First-principles data

Compound, Symmetry, System, Method, Bulk modulus [GPa], measured
Pd3Co2NiSi3, Pm, -, SevenNet-l3i5 (machine-learned potential), 181, -
rutile-type SiO₂, -, 8 GPa, BLYP+D3, 300, SiO2 (P42/mnm) at ambient pressure: bulk modulus = 308 GPa (Brillouin scattering)
LiCuBi, F4̄3m, -, DFT (PBEsol), 50, -
B2 TiAu, Pm-3m, -, DFT (PBE), 134, -
CdZnS2, P-4m2, -, PET-MAD-S 1.6 (machine-learned potential), 67, -
BAs, P6̄m2, -, GFN1-xTB (tight binding), 74, "BAs (cubic, F-43m): bulk modulus = 142 GPa (single crystal)"
BaSr₂Ru₃O₉, P4/mmm, -, MACE-MPA-0 (machine-learned potential), 167, -
HfZrN2, Cm, -, SevenNet-l3i5 (machine-learned potential), 252, -
NaLaBiI, P4/mmm, -, DFT (PBE), 31, -
HfSi₄C₅, I4̄, -, MACE-MPA-0 (machine-learned potential), 189, -
wurtzite CdO, P63mc, -, PET-OMat-S (machine-learned potential), 92, CdO (Fm-3m): bulk modulus = 140 GPa
AlBNP, P3m1, -, SevenNet-0 (machine-learned potential), 125, -
Al2PAs, P3m1, -, DFT-LDA, 82, -
PtCdPb, Imma, -, PET-OMat-S (machine-learned potential), 66, -
3R-WS2, R3m, -, PBE+D3(BJ), 66, WS2 (P63/mmc): bulk modulus = 61 GPa
Cd6S5Se, P3m1, -, Stillinger-Weber (force field), 60, -
ordered Si₀.₈₇₅Ge₀.₁₂₅, P4̄3m, -, SevenNet-l3i5 (machine-learned potential), 90, -
FeNi₂, I4/mmm, -, SevenNet-l3i5 (machine-learned potential), 222, -
Na₃AsS₄, I4̄3m, keeping the Na₃PS₄ lattice, MACE-MPA-0+D3(BJ) (machine-learned potential), 35, -
MgHfO₃, R32, -, DFT (PBEsol), 166, -
LaB₆, Pm3̄m, -, PET-MAD-S 1.6 (machine-learned potential), 126, "bulk modulus = 163.2 GPa (single crystal, 300 K, derived from measured elastic constants, sound velocity)"
Fe, Fm3̄m, -, PET-OMat-S (machine-learned potential), 109, "Fe (phase not stated): bulk modulus = 168 GPa (single crystal, 77 K, from single-crystal elastic constants)"
ordered Mg₀.₅Cd₀.₅Se, P3m1, -, DFT (PBEsol), 49, -
ordered Mg₀.₅Zn₀.₅SiO₃, R3, -, SevenNet-l3i5 (machine-learned potential), 186, -
Pt, -, -, DFT (PBE), 250, bulk modulus = 288.4 GPa (extrapolated to 0 K)
Ni, -, -, PET-OMat-S (machine-learned potential), 207, "bulk modulus = 188 GPa (fcc, 0 K)"
GaSb, I4̄m2, -, PET-MAD-S 1.6 (machine-learned potential), 59, "GaSb (cubic, F-43m): bulk modulus = 55 GPa"
Zn₆SSe₃Te₂, P3m1, -, PET-OMat-S (machine-learned potential), 51, -
β-Ge₃N₄, -, -, DFT (r2SCAN), 199, bulk modulus = 218 GPa (β)
LiSrNb₂O₆, Cmmm, -, MACE-MPA-0 (machine-learned potential), 154, -
ordered MoSeTe₀.₂₅S₀.₇₅, Cm, -, PET-OMAD-S+D3(BJ) (machine-learned potential), 72, -
rock-salt HfB, Fm-3m, -, DFT (r2SCAN), 179, -